When orthorhombic LaFCl$_2$ (Cmcm, #63) is calculated with r²SCAN+D3(BJ), the hole mass (harmonic mean over directions) is 1.195 m_e. When rhombohedral In$_4$Ga$_3$P$_2$As$_5$ (R3m, #160) is calculated with PBEsol0, the computed widest gap near the Fermi level is 1.028 eV and the computed gap between filled and empty levels is 1.028 eV. We ran HSE06 on the (110) surface of Cs2KIrH6 (Fm-3m) (9.3 Å film) and found that its electron affinity is 1.50 eV. We ran optB86b-vdW on the rhombohedral BaIrNiCu(11-20) surface (R3m, #160) (8.4 Å film) (remark: doubtful: it includes the strain energy of another functional's geometry) and found that its surface energy is 1.50 J/m2. When the point defect N$_{\mathrm{C}}$ (site 2 of 2) in rhombohedral TiMoC (R3m, #160) (1 in 8) is calculated with MS-B86bl, the substitution energy is -0.93 eV. When the hexagonal Sc$_3$CuZn$_3$Si$_2$(10-10) surface (P-62m, #189) (22.1 Å film) is calculated with BEEF-vdW, the density of states within about 0.2 eV of the Fermi level is 0.405 states/eV per atom. When a neutral Au interstitial in Zr4AuGa (P4/mcc) (24-atom cell) is calculated with HSE06, the density of states within about 0.4 eV of the Fermi level is 0.782 states/eV per atom. We ran r²SCAN+D3(BJ) on TiSn2S2Se4 (C2/m) and found that its volume is 24.0 Å³/atom. When the tetragonal Pt$_2$CuGa(100) surface (I4/mmm, #139) (6.0 Å film) is calculated with MS-PBEl (remark: doubtful: it includes the strain energy of another functional's geometry), the surface energy is 1.80 J/m2. We ran HSE06 on the (001) surface of Ga2Al (P4/mmm) (18.4 Å film) (remark: doubtful: it includes the strain energy of another functional's geometry) and found that its surface energy is 0.41 J/m2. Experiment gives undoped MgZnGa4O8 (alloy, Fd-3m) a band gap of 4.75 eV (optical absorption). When the neutral point defect Mg$_{\mathrm{Ga}}$ (4-fold site) in monoclinic MgZnGa$_4$O$_8$ (C2/m, #12) (28-atom cell) is calculated with HSE06, the computed widest gap near the Fermi level is 2.942 eV, the computed gap between filled and empty levels is 0.650 eV, the net spin moment of the cell is 1 μB and the largest spin moment on one atom is 0.275 μB. We ran PBEsol on the point defect Nb$_{\mathrm{Si}}$ (site 2 of 4) in triclinic SiO$_2$ (P1, #1) (1 in 16) and found that its net spin moment of the cell is 1 μB.